How well do first-principles methods describe DyBr3 (R-3)?

### Density
| source | value | notes |
|---|---|---|
| GGA-PBE | 4.03 g/cm³ | calculated |
| expt. | 4.78 g/cm³ | FeCl3 type |

### Formation energy
| source | value | notes |
|---|---|---|
| GGA-PBE | -1.916 eV/atom | calculated |
| expt. | -834 kJ/mol, or -2.161 eV/atom | formation enthalpy, powder, 298.15 K, solution calorimetry in HCl |